Benchmark for TmCu2In (Fm-3m)

Lattice constant a. Measurements give 6.511 Å (diffraction) and 6.539 Å (MnCu2Al type). Calculations give 6.528 Å with PBEsol.

Volume. Measurements give 17.25 Å³/atom (diffraction). Calculations give 17.31 Å³/atom with r2SCAN, 17.68 Å³/atom with PET-OMat-S (machine-learned potential) and 17.39 Å³/atom with PBEsol.